Computed values

[CHGNet 0.3.0 (machine-learned potential)] Ba2RuNbO6 in P4/mmm, +1% uniaxial strain along [110]: cell volume per atom = 14 Å³ per atom
[Stillinger-Weber (force field)] CdHgZnS3 in P3m1: arithmetic mean of the Voigt and Reuss shear moduli = 33.75 GPa, polycrystalline Young's modulus (Hill) = 88.47 GPa, elastic stiffness coefficient c11 = 127.9 GPa, elastic stiffness coefficient c12 = 53.27 GPa, elastic stiffness coefficient c13 = 51.95 GPa, elastic stiffness coefficient c33 = 131.0 GPa
[PBEsol] ZnCdMg4O6 in P-3m1, No. 164 (remark: without LO-TO splitting): highest Γ-point phonon frequency = 642 cm^-1
[PBEsol] GaIn2As3 in P3m1, No. 156: formation enthalpy = -0.2 eV atom⁻¹
[PBE] Nb2TaP3 in Immm, No. 71 (remark: doubtful: it includes the strain energy of another functional's geometry): formation enthalpy = -0.6 eV atom⁻¹
[LAK] KNaZn2F6 in Fm-3m, +3% uniaxial strain along [001]: effective mass of electrons = 0.47 m_0
[r2SCAN] HfIn2MgO6 in P-3m1, No. 164: effective mass of electrons = 0.33 m_0
[LDA] AlBAs2 in R3m, No. 160, on the lattice of AlBP2 (remark: doubtful: the gap is so narrow that the bands may be crossed or inverted): computed band gap = 0.1 eV
[rigid-ion Morse (force field)] SnSiO4 in R-3m: bulk modulus B = 92 GPa
[PBEsol] NiCoFe2B4 in Pm, No. 6: lattice parameter a = 3.939 angstrom, unit-cell parameter b = 2.988 angstrom, c = 5.204 angstrom, theoretical density = 7.391 g/cc, mean distance to the closest neighbouring atom = 1.945 angstrom, conventional-cell β = 90.57 degrees
[PBE] V4Co7Ge6 in Im-3m, on the lattice of Ti4Co7Ge6: average DOS within approximately ±0.4 eV of the Fermi level = 1.046 states/eV per atom, degree of spin polarisation around E_F = 38.51 %, highest spin moment of any atom = 0.852 μ_B
[r2SCAN] HfGeTi2O8 in Pmm2, No. 25 (remark: doubtful): computed smallest direct gap = 3.051 eV
[PET-OMat-S (machine-learned potential)] ordered In0.375Al0.625As in Cm, No. 8: cell volume per atom = 26 Å³ per atom
[PBE0] PbSi5C6 in P3m1, No. 156: computed band gap = 1.6 eV
[optB86b-vdW] SnPS3, sheet: hole conductivity effective mass (directional harmonic mean) = 3.164 m_0
[PBE] Hf2ZrTi3H6 in Pm: minimum first-shell coordination distance d_min of H = 1.865 angstrom, largest H–ligand distance in the first coordination shell = 2.417 angstrom
[GFN1-xTB (tight binding)] Bi2PbTe4 in I-4m2, No. 119 (remark: without LO-TO splitting): highest Γ-point phonon frequency = 156 cm^-1
[HSE06] AuInSb2 in P-4m2, No. 115, on the lattice of InGaSb2: computed band gap = 0.0 eV
[GFN1-xTB (tight binding)] TiSi5N8 in R-3m (remark: without LO-TO splitting): highest Γ-point phonon frequency = 776 cm^-1
[PET-OMat-S (machine-learned potential)] HfCrAgS4 in P2/m, No. 10, +0.8% uniaxial strain along [100]: cell volume per atom = 21 Å³ per atom
[MACE-MPA-0 (machine-learned potential)] zinc silicon nitride in P3m1, No. 156: min. optical phonon freq. at Γ (imag. as negative) = 162.0 cm^-1
[PBEsol] Ti2CSn MAX phase, +1.6% biaxial strain in the (0001) plane: cell volume per atom = 15 Å³ per atom
[MACE-MPA-0 (machine-learned potential)] TaMn2 in P63/mmc, -1% biaxial strain in the (10-10) plane: cell volume per atom = 13 Å³ per atom; vs measured: unstrained TaMn2 (P63/mmc): volume 13.26 Å³/atom (diffraction)
[PBE] B2NP in Pmm2, No. 25 (remark: doubtful: it includes the strain energy of another functional's geometry): formation enthalpy = -0.2 eV atom⁻¹
[r2SCAN] kyanite (Al2SiO5), -3% uniaxial strain along [001]: hole conductivity effective mass (directional harmonic mean) = 2.575 m_0, strain-induced change in total energy = 8.973 meV per atom, uniaxial stress (+ tensile, − compressive) = -10.06 GPa
[PBE] TiNbSr2O6 in P4/mmm, No. 123, -1% uniaxial strain along [001]: cell volume per atom = 13 Å³ per atom
[PET-OMat-S (machine-learned potential)] Mn2OTe in Pmm2 (remark: doubtful: it relaxed to a cell whose proportions differ from the given one's by over 8%): min. optical phonon freq. at Γ (imag. as negative) = 113.7 cm^-1
[PET-OMat-S+D3(BJ) (machine-learned potential)] ordered ZnSi0.5Ge0.5P2 in Pc, No. 7, +2.4% biaxial strain in the (010) plane: strain-induced change in total energy = 12.21 meV per atom, average in-plane stress (tensile positive) = 4.092 GPa
[PBEsol] half-Heusler SnPtMn in F-43m, No. 216, +2% biaxial strain in the (111) plane: average DOS within approximately ±0.2 eV of the Fermi level = 0.624 states/eV per atom, average Fermi velocity = 5.051 10⁵ m/s, degree of spin polarisation around E_F = -21.72 %, highest spin moment of any atom = 3.661 μ_B, strain-induced change in total energy = 6.178 meV per atom, average in-plane stress (tensile positive) = 2.760 GPa; vs measured: unstrained SnPtMn (cubic half-Heusler, F-43m): ordered moment 3.52 μB (for Mn, 2 K, powder neutron diffraction)
[PBE+D3(BJ)] ordered HfS0.5Se0.75Te0.75 in P3m1, No. 156, -2% uniaxial strain along [1-100]: cell volume per atom = 25 Å³ per atom
[PET-OMat-S (machine-learned potential)] tripotassium hexafluorocobaltate in Fm-3m, No. 225: cell volume per atom = 17 Å³ per atom
[PET-MAD-S 1.6 (machine-learned potential)] zirconium(IV) sulfide in P2_1/c, No. 14: cell volume per atom = 21 Å³ per atom